compound & symmetry & case & measured & theory & remark & result \\
\hline
TlCuZnS2 (thallium copper zinc sulfide) & I-4m2, #119 & - & - & r2SCAN meta-GGA & - & electronic permittivity 8.41 \\
TlInTe2 (thallium indium telluride) & Fd-3m, #227 & - & - & r2SCAN meta-GGA & - & density 7.39 g/cm³; energy above competing phases 103 meV/atom; cohesive energy 2.65 eV/atom; states at Fermi level 0.21 per eV per atom \\
TcH & P63/mmc & - & - & r2SCAN meta-GGA & - & logarithmic mean energy of the phonons that couple 26.8 meV; London penetration depth without defects in r2SCAN 33 nm; coherence length without defects in r2SCAN 945 nm; product of λ and the phonons' mean square energy in r2SCAN 588 meV² \\
Ta2Sn intermetallic & Pnma, #62 & - & - & r2SCAN meta-GGA & - & volume 18.9 Å³ per atom \\
SrGeP2S6 & P2_1, #4 & - & - & r2SCAN meta-GGA & - & electronic permittivity 5.69 \\
SmCrS3 (samarium chromium sulfide) & Pnma, #62 & - & - & HSE06 hybrid DFT & 4f levels left out & calculated least direct gap 1.06 eV \\
NaOH & Pmn2_1, #31 & - & NaOH (P21/m): volume 10.98 Å³/atom (diffraction) & r2SCAN meta-GGA & - & volume 11.6 Å³ per atom \\
InThTe & P4/nmm & - & - & r2SCAN+rVV10 & - & density 8.94 g/cm³; energy above competing phases 27 meV/atom; cohesive energy 4.80 eV/atom; states at Fermi level 0.49 per eV per atom \\
K3Cu3P2 (potassium copper phosphide) & R-3m, #166 & - & volume 23.53 Å³/atom (diffraction) & PBEsol, at 300 K with vibrations & - & volume at 300 K with vibrations by PBEsol 23.11 Å³ per atom \\
PbCdGeS4 & I-4 & - & - & r2SCAN+rVV10 & - & density 5.20 g/cm³; energy above competing phases 34 meV/atom; cohesive energy 3.55 eV/atom \\
α-MgSO4 & - & - & - & Boltzmann equation in r2SCAN & - & mean lattice thermal conductivity at 300 K by the Boltzmann equation in r2SCAN 9.22 W/(m K) \\
ThIrSi & I41md & - & - & r2SCAN meta-GGA & - & formation energy -1.10 eV per atom \\
Pd3Cu2Zn intermetallic & P-3m1, #164 & - & - & GGA-PBEsol & - & volume 13.2 Å³ per atom \\
BaAg2GeS4 & I-42m, #121 & - & - & r2SCAN+rVV10 & - & electron effective mass 0.24 electron masses \\
Li2Si6O13 & Aem2, #39 & - & - & r2SCAN+rVV10 & - & lowest optical vibration at Γ 66 cm⁻¹; highest vibration at Γ, with the longitudinal shift 1245 cm⁻¹ \\
YOBr3 & Cmc2_1, #36 & start: r²SCAN & - & GW (G₀W₀@r2SCAN) & - & calculated band gap 3.35 eV \\
BiMoSbO6 & Pca21 & - & - & r2SCAN meta-GGA & - & magnetic moment 0.00 μB per atom \\
YZn4Al4P8 (yttrium zinc aluminum phosphide) & P-3m1, #164 & - & - & a learned potential, Reuss's bound at 300 K, on a structure that the potential relaxed and DFT didn't & - & Reuss bulk modulus at 300 K by a learned potential 82.7 GPa \\
Hf2Be2Zn intermetallic & Cmmm, #65 & - & - & r2SCAN meta-GGA & - & magnetic moment 0.00 μB per atom \\
BeGa2Se4 (beryllium gallium selenide) & I-4, #82 & - & - & r2SCAN meta-GGA & - & density 4.92 g/cm³; energy above competing phases -8 meV/atom; cohesive energy 3.58 eV/atom \\
Li4H3 (lithium hydride) & R-3m, #166 & - & - & r2SCAN meta-GGA & - & width of the clear window above the lowest plasmon 2.28 eV; width of the hyperbolic range of photon energy 1.17 eV; chroma C* 7; lightness L* 35; redness a* 3; yellowness b* -6 \\
BaNb6O16 (barium niobium oxide) & Amm2, #38 & - & - & r2SCAN with independent particles and HSE06's gap & - & electronic permittivity by independent particles 5.28; Abbe number 17.2; spread of the onset of absorption between polarisations 0.17 eV; limiting solar efficiency of a film 500 nm thick 0.2 %; absorption coefficient at 589 nm 0.00 per μm \\
Cu4SiS4 & P2_1/c, #14 & - & - & r2SCAN meta-GGA & - & magnetic moment 0.00 μB per atom \\
B3N3H2 & Pm & - & - & HSE06+D3 & - & magnetic moment 0.00 μB per atom \\
MgGa3N3 (magnesium gallium nitride) & P3m1, #156 & - & - & a calculation of effective masses (r2SCAN on HSE06's structure, without spin-orbit coupling) & - & hole mass in the lightest direction 0.20 mₑ; hole mass in the heaviest direction 5.56 mₑ; holes' distance to the next band at their edge 0.54 eV; electrons' least distance to the next band, among the states near their edge 1.92 eV; holes' least distance to the next band, among the states near their edge 0.44 eV \\
ordered HfBr0.5Cl0.5 & R3m, #160 & temperature: 300 & - & scattering in proportion to the density of states in PBE with spin-orbit coupling & - & Seebeck coefficient without doping at 300 K, with scattering in proportion to the density of states 80 μV/K \\
K2Sc2Se3S & R3m & - & - & r2SCAN+rVV10 & - & formation energy -1.93 eV per atom \\
LiBaGe2 (lithium barium germanide) & Pnma, #62 & - & - & r2SCAN meta-GGA & - & formation energy -0.60 eV per atom \\
Na3Li4Zn3Cl13 & P63 & - & - & r2SCAN meta-GGA & - & magnetic moment 0.00 μB per atom \\
chalcopyrite AgInTe2 & - & - & volume 33.02 Å³/atom (diffraction) & HSE06 hybrid DFT & - & volume 34.2 Å³ per atom \\
Y5AlSn2 intermetallic & Cmcm, #63 & - & - & r2SCAN meta-GGA & - & calculated band gap 0.00 eV \\
Cs2LiCoF6 (cesium lithium cobalt fluoride) & P-3m1, #164 & - & - & r2SCAN+U & - & formation energy -2.78 eV per atom \\